DFT (r2SCAN) run on Sr3ZrMoO7 in I4mm (remark: doubtful) finished: maximum local spin moment = 1.398 μ_B
GW (G0W0@PBE) run on rhombohedral Ga3AlO6 in R3, #146 finished: theoretical minimum vertical band gap = 5.070 eV; vs measured: Al0.5Ga1.5O3 (alloy, monoclinic beta, C2/m): band gap = 5.15 eV (film, XPS energy loss onset)
PBE+D3 run on trigonal InGaSb2 in P3m1, #156, -1% uniaxial strain along [11-20] finished: strain-induced change in total energy = 0.663 meV/atom, uniaxial stress σ (positive in tension) = -0.635 GPa
DFT-PBE run on trigonal MgHgZn2S4 in P3m1, #156 (remark: doubtful) finished: ⟨ε∞⟩ = 6.170, directionally averaged long-wavelength refractive index = 2.484
DFT-PBE run on hexagonal YMn6Sn6 in P6/mmm, #191 finished: unit-cell parameter a = 5.449 Å, unit-cell edge length c = 8.977 Å; vs measured: a = 5.541, c = 9.035 Å
PBE+D3(BJ) run on AgBiO2 in P4mm finished: ρ_calc = 9.555 g/cm³, mean NN distance = 2.289 Å, unit-cell parameter a = 4.072 Å, unit-cell edge length c = 3.656 Å, avg. NN distance at the Bi site (4 neighbors) = 2.269 Å
MS2 run on rocksalt NbC in Fm-3m, #225 finished: DOS near EF (about ±0.2 eV) = 0.350 states/eV per atom, mean Fermi speed = 8.472 10⁵ m/s, isotropic shear modulus μ (Hill approximation) = 219.7 GPa, Hill-averaged Young's modulus = 536.0 GPa, elastic constant C11 = 718.3 GPa, elastic constant C12 = 119.2 GPa; vs measured: shear modulus = 200 GPa (cubic, 293 K), Young's modulus = 580 GPa, C11 = 620 GPa (rock salt, single crystal), C12 = 200 GPa (rock salt, single crystal)
DFT (r2SCAN) run on trigonal PdNi2 in P-3m1, #164 finished: net magnetic moment μ = 0.6 μB per atom
DFT (LDA) run on trigonal MgZnAsI in P3m1, #156 finished: formation energy per atom = -0.5 eV per atom
DFT-PBEsol run on γ-AlH3 finished: volume per atom = 10 Å³ per atom; vs measured: volume = 9.52 Å³/atom (293 K, diffraction)
DFT-PBE run on orthorhombic HFeSe2 in Pnnm, #58, -1% biaxial strain in the (001) plane finished: volume per atom = 14 Å³ per atom
PET-OMat-S+D3(BJ) (machine-learned potential) run on MnSO4 in Cmcm, -0.75% biaxial strain in the (100) plane finished: strain-induced change in total energy = 0.432 meV/atom, average in-plane stress (tensile positive) = -0.759 GPa
HSE06@PBE run on BeSO4 in I-4, at 8 GPa finished: theoretical band gap = 9.4 eV
DFT-PBE run on tetragonal B2S2Te in I41md, #109, at 4.5 GPa finished: theoretical minimum vertical band gap = 1.835 eV
PET-MAD-S 1.6+D3(BJ) (machine-learned potential) run on BaZnBiF in P4/nmm finished: volume per atom = 25 Å³ per atom
DFT-PBE run on tetragonal SnF2 in P41212, #92 finished: unit-cell parameter a = 5.287 Å, unit-cell edge length c = 8.584 Å, ρ_calc = 4.338 g/cm³, mean NN distance = 2.120 Å, minimum first-shell coordination distance d_min of Sn = 2.120 Å, longest Sn bond length in the first coordination shell = 2.367 Å; vs measured: SnF2 (monoclinic, C2/c): density = 4.78 g/cm³ (292 K)
rev-vdW-DF2 run on rhombohedral WSSe in R3m, #160 finished: formation energy per atom = -0.8 eV per atom
optB88-vdW run on monoclinic Na4SiCS6 in C2, #5 finished: theoretical minimum vertical band gap = 1.742 eV
PET-OMat-S (machine-learned potential) run on hexagonal Ni4ZnPb in P-6m2, #187 finished: isotropic shear modulus μ (Hill approximation) = 27.51 GPa, Hill-averaged Young's modulus = 77.35 GPa, elastic constant C11 = 206.1 GPa, elastic constant C12 = 156.9 GPa, elastic constant C13 = 64.37 GPa, elastic constant C33 = 251.9 GPa
DFT (r2SCAN) run on orthorhombic SrMnO3 in C2221, #20 finished: net magnetic moment μ = 0.0 μB per atom
DFT (LDA) run on trigonal CoPt3Ni2Si3 in P3m1, #156 (remark: doubtful: it includes the strain energy of another functional's geometry) finished: formation energy per atom = -0.3 eV per atom
DFT-PBE run on SrNi2Si4 in Fddd finished: unit-cell parameter a = 5.057 Å, b = 9.670 Å, unit-cell edge length c = 21.08 Å
hybrid DFT (HSE06) run on Pb2SbAsTe5 in P3m1 finished: theoretical band gap = 0.5 eV
DFT-PBEsol run on orthorhombic W2MoO9 in Cmmm, #65, -1.5% biaxial strain in the (001) plane (remark: doubtful: the gap is so narrow that the bands may be inverted) finished: conduction-band effective mass = 0.22 m0